With HSE, we obtain for Cd₆S₂SeTe₃ [No. 156] (-2.4% biaxial strain in the (10-10) plane) a volume of 30.1 Å³ per atom.
With r²SCAN, we obtain for intermetallic PtNi₂CuAl₄ [No. 99] a volume of 12.7 Å³ per atom.
With OFR2, we obtain for titanium niobium antimonide (Ti₂NbSb) [No. 40] (remark: doubtful: it includes the strain energy of another functional's geometry) a formation energy of -0.38 eV per atom.
With r²SCAN, we obtain for Sn₂Ge₂SSe₃ [No. 139] (at 2 GPa) a lattice constant a of 5.711 Å, a lattice constant c of 11.47 Å, a density of 5.786 g/cm³, a mean distance to the nearest neighbour of 2.831 Å, a shortest distance from S to its first shell of neighbours of 2.790 Å and a longest distance from S to its first shell of neighbours of 2.856 Å.
Calculations on intermetallic Fe₅PtCoNi₃ [No. 99] with MGGAC yield a density of states within about 0.2 eV of the Fermi level of 0.653 states/eV per atom, a spin polarisation near the Fermi level of -60.95 % and a largest spin moment on one atom of 3.032 μB.
With r²SCAN, we obtain for Cs₂NiTeO₆ [No. 164] (on the lattice of Cs2PdTeO6) a shear modulus (Hill average) of 18.83 GPa, a Young's modulus (Hill average) of 47.06 GPa, an elastic constant C11 of 41.56 GPa, an elastic constant C12 of 18.47 GPa and an elastic constant C13 of 0.90 GPa.
Calculations on Cu₃AsS₄ [No. 215] (+3% uniaxial strain along [001]) with MACE-MPA-0 (machine-learned potential) yield a volume of 18.8 Å³ per atom. In the lab, unstrained Cu3AsS4 (Pmn21) shows a volume of 18.37 Å³/atom (diffraction).
With WC, we obtain for intermetallic IrCoGa₂ [No. 123] a volume of 12.8 Å³ per atom.
With GGA-PBEsol, we obtain for AuSn2Bi [R-3m] a density of 9.853 g/cm³, a mean distance to the nearest neighbour of 2.879 Å, a lattice constant a of 3.525 Å, a lattice constant c of 30.23 Å and a shortest distance from Au to another atom of 2.800 Å.
With SevenNet-l3i5 (machine-learned potential), we obtain for lead zirconium tantalum oxide (Pb₂ZrTaO₆) [No. 225] a lowest optical phonon at the zone centre (negative if imaginary) of -60.04 cm⁻¹.
Calculations on Cr8Co [I4/mmm] (+1.2% uniaxial strain along [100]) with MEAM (force field) yield a volume of 11.8 Å³ per atom.
Calculations on zirconium niobium magnesium carbide (Zr₃NbMg₂C₂) [No. 156] (P3m1 order with 17% unlike pairs) with HSE yield a density of states within about 0.4 eV of the Fermi level of 0.540 states/eV per atom.
Calculations on beryllium cadmium telluride (BeCd₅Te₆) [No. 156] (+1.2% biaxial strain in the (11-20) plane) with r²SCAN yield a strain normal to the (11-20) plane of -1.215 %.
Calculations on Pd₅Ni₂Si₂Ge₂ [No. 156] with MACE-MPA-0 (machine-learned potential) yield a lowest optical phonon at the zone centre (negative if imaginary) of 29.30 cm⁻¹.
With rSCAN, we obtain for lonsdaleite germanium (+4.5% biaxial strain in the (11-20) plane, other dimensions held) an energy relative to the unstrained cell of 47.81 meV/atom and a mean in-plane stress, positive in tension of 6.626 GPa.
Calculations on intermetallic Ru₄NiAl₅ [No. 12] (-1.5% uniaxial strain along [010]) with PET-MAD-S 1.6 (machine-learned potential) yield a volume of 12.9 Å³ per atom.
Calculations on PbSrPBr [No. 160] (+1.5% uniaxial strain along [1-100]) with r²SCAN+rVV10 yield a volume of 31.0 Å³ per atom.
Calculations on RbUO₃Cl [No. 11] with PBEsol+SOC yield a volume of 20.7 Å³ per atom. In the lab, it shows a volume of 20.88 Å³/atom (296 K, diffraction).
Calculations on In₇GaN₅As₃ [No. 156] with PET-OMat-S+D3(BJ) (machine-learned potential) yield a lowest optical phonon at the zone centre (negative if imaginary) of 12.49 cm⁻¹.
With revTPSS, we obtain for strontium calcium telluride (SrCaTe₄) [No. 125] an onset of strong absorption (10 per μm) of 1.656 eV, a reflectance at 589 nm of 32.34 %, a refractive index at 589 nm of 3.422, an extinction coefficient at 589 nm of 0.823, a refractive index at 193 nm of 1.390 and an extinction coefficient at 193 nm of 1.923.
Calculations on W₂HfS₅Te [No. 156] with rVV10 yield a density of states within about 0.2 eV of the Fermi level of 0.179 states/eV per atom.
Calculations on intermetallic Ni₃AgCu₄In₄ [No. 156] with PET-OMat-S (machine-learned potential) (remark: without LO-TO splitting) yield a highest zone-center phonon frequency of 193 cm⁻¹.
With rVV10, we obtain for krypton [No. 229] (at 1.5 GPa) a calculated smallest direct gap of 6.881 eV. In the lab, Kr (Fm-3m) at ambient pressure shows a band gap of 11.6 eV (exciton series limit in absorption and reflection).
Calculations on intermetallic VPd₆In [No. 123] with RPA@PBEsol (remark: doubtful: it includes the strain energy of another functional's geometry) yield a formation energy of -0.44 eV per atom.
Calculations on CdClI [No. 11] (+3.6% uniaxial strain along [001]) with r²SCAN+D3(BJ) yield a volume of 31.9 Å³ per atom.
With GGA-PBEsol, we obtain for FePd2Ni5 [I4/mmm] (at 1.5 GPa) a lattice constant a of 3.635 Å, a lattice constant c of 13.96 Å, a density of 10.12 g/cm³, a mean distance to the nearest neighbour of 2.467 Å, a shortest distance from Fe to its first shell of neighbours of 2.432 Å and a longest distance from Fe to its first shell of neighbours of 2.570 Å.
Calculations on Mg₂Ge₃ZnO₆ [No. 6] with r²SCAN+rVV10 yield a density of 4.580 g/cm³, a mean distance to the nearest neighbour of 1.911 Å, a lattice constant a of 4.637 Å, a lattice constant b of 3.089 Å, a lattice constant c of 10.88 Å and a β of the conventional cell of 95.32 °.
Calculations on PdO₂F₅ [No. 1] with rev-vdW-DF2 yield a density of states within about 0.2 eV of the Fermi level of 0.708 states/eV per atom.
Calculations on intermetallic Ba₃LaAg₄ [No. 166] with r²SCAN yield a density of states within about 0.2 eV of the Fermi level of 0.918 states/eV per atom.
With DFT-LDA, we obtain for C₆H₈Te₄ [No. 1] (at 4 GPa) a hole mass (harmonic mean over directions) of 0.781 m_e.
With HSE, we obtain for intermetallic SrCaIr₂Al₆ [No. 38] a formation energy of -0.56 eV per atom.
Calculations on C₆H₄ClNO [No. 4] (at 0.5 GPa) with M06-HF yield a calculated smallest direct gap of 9.143 eV.